DFT (PBEsol) run on indium monotelluride (space group I4/mcm) finished: ΔEf = -0.3 eV per atom; vs observed: formation enthalpy -17.2 kcal/mol (298 K)
DFT (PBE) run on HfPt2S8Sn, atomically thin sheet (remark: doubtful: it includes the strain energy of another functional's geometry) finished: ΔEf = -0.6 eV per atom
DFT (PBEsol) run on As6BGa5 (space group P3m1), germanium-on-boron substitution, site fraction 1/4 (remark: doubtful: the moment doesn't fit the electron count, so bands are partly filled on this k-mesh) finished: cell spin magnetic moment = 0.555 μB, largest local spin magnetic moment μ_spin = 0.054 μB
rSCAN run on tantalum pentoxide (space group Cmmm), nitrogen-on-oxygen substitution (site 3 of 3), x_N = 20% finished: cell spin magnetic moment = 1 μB, largest local spin magnetic moment μ_spin = 0.299 μB
optB88-vdW run on ZrPtSi2 (space group Pmn21) finished: DOS near EF (about ±0.4 eV) = 0.348 states/eV per atom
WC run on Pb2SSe (space group P4/mmm), (110) surface, 12.0 Å film (remark: doubtful: it includes the strain energy of another functional's geometry) finished: specific surface energy = 0.2 J m⁻²
DFT-LDA run on Bi2GeS2Te2 (space group R3m), atomically thin sheet, 1-layer-thick film finished: energy of cleavage = 0.3 J m⁻²
AM05 run on Al4C5Hf2 (space group R-3m) finished: DOS near EF (about ±0.4 eV) = 0.148 states/eV per atom
DFT (PBE) run on B1 barium sulfide, nitrogen-on-sulfur substitution, x_N = 25% finished: cell spin magnetic moment = 1 μB
DFT (PBE) run on zinc oxide (space group F-43m), neutral zinc self-interstitial, periodic cell with 32 atoms finished: displacement d_max of the most displaced host atom = 0.203 Å
DFT (PBEsol) run on CGaTi2 MAX phase (space group P63/mmc), neutral gallium vacancy, periodic cell with 32 atoms finished: average displacement of first-nearest-neighbor atoms away from the defect site = 0.002 Å, displacement d_max of the most displaced host atom = 0.038 Å
PW91 run on CoFePd2(110) surface (space group Pmmm), film thickness 8.8 Å (remark: doubtful: it includes the strain energy of another functional's geometry) finished: specific surface energy = 1.7 J m⁻²
DFT (PBE) run on V4GaS8 (space group F-43m), (001) surface, 9.7 Å film finished: work function = 5.1 eV
HSEsol run on Pd2TeSeS2 (space group Pc) (remark: doubtful: the k-points may have missed a band edge, or a crossing of bands) finished: computed band gap = 0.6 eV
DFT-LDA run on GeIrNi3Si3 (space group Pm) (remark: doubtful: it includes the strain energy of another functional's geometry) finished: ΔEf = -0.6 eV per atom
MACE-MPA-0 (machine-learned potential) run on NaLiZrMoO6 (space group R3) finished: B0 = 95 GPa
r2SCAN meta-GGA run on Bi4S6Sb2Te3, atomically thin sheet finished: electron band mass = 0.16 m_0
DFT-LDA run on zinc-blende CdTe (space group F-43m), (110) surface, 11.3 Å film finished: specific surface energy = 0.4 J m⁻²
PBE+D3(BJ) run on BiMnSbTe4 (space group R3m), atomically thin sheet, N = 2 layers finished: E_vac − E_VBM = 4.4 eV
HSE06@PBE run on wurtzite gallium nitride(10-10) surface, film thickness 8.4 Å finished: E_vac − E_VBM = 6.5 eV; vs observed: GaN (P63mc): ionisation energy 7.5 eV (p-type; sum of electron affinity and band gap)
PBE0@PBE run on monoclinic indium monoselenide, atomically thin sheet, N = 2 layers finished: EA = 3.3 eV; vs observed: InSe (layered, R3m): electron affinity 4.45 eV (few layers)
DFT (PBEsol) run on InO3Sc(10-11) surface (space group R-3), film thickness 13.2 Å finished: E_vac − E_VBM = 6.1 eV
DFT (PBE) run on AgCo, (11-20)-oriented film, t ≈ 8 Å, outermost Ag atoms replaced with Pd finished: work function = 4.5 eV
r2SCAN+rVV10 run on TiAl4 (space group C2/m) (remark: doubtful: it includes the strain energy of another functional's geometry) finished: ΔEf = -0.2 eV per atom
PBE+D3(BJ) run on BiSbTe3 (space group C2/m), sheet, 1 layer finished: mean nearest-neighbor separation = 3.024 Å, out-of-plane distance between the outermost atoms = 7.509 Å, a = 4.287 Å, b = 7.435 Å
DFT (PBEsol) run on AsGa3Sb2 (space group P3m1), tin-on-gallium substitution (next to 1 As and 3 Sb), site fraction 1/12 finished: DOS near EF (about ±0.4 eV) = 0.129 states/eV per atom
HSE06@PBE run on Cd2SeTe (space group P3m1), (11-20) surface, 4.5 Å film finished: EA = 3.4 eV
SevenNet-0 (machine-learned potential) run on Na2NbO6Ta (space group R3) finished: arithmetic mean of the Voigt and Reuss shear moduli = 51.33 GPa, Young's modulus (Voigt–Reuss–Hill average) = 133.4 GPa, single-crystal elastic constant C11 = 199.0 GPa, single-crystal elastic constant C12 = 70.31 GPa, single-crystal elastic constant C13 = 69.12 GPa, single-crystal elastic constant C33 = 184.4 GPa
PBEsol+D3(BJ) run on rock-salt lithium hydride, lead-on-lithium substitution, site fraction 1/27 (remark: doubtful) finished: cell spin magnetic moment = 0.101 μB, largest local spin magnetic moment μ_spin = 0.032 μB
HSE03 run on BeP2Si, (11-20)-oriented film, about 11 Å thick, orientation given in the ordered crystal's axes, with arsenic in place of the outermost phosphorus finished: E_vac − E_VBM = 5.5 eV
MS2 run on Bi2V3 (space group R-3m) finished: computed band gap = 0.0 eV
PET-MAD-S 1.6 (machine-learned potential) run on ordered Zr0.25Ti0.75N (space group Pm-3m), neutral titanium vacancy, relative to the pure elements, supercell of 32 atoms finished: defect formation energy = 2.9 eV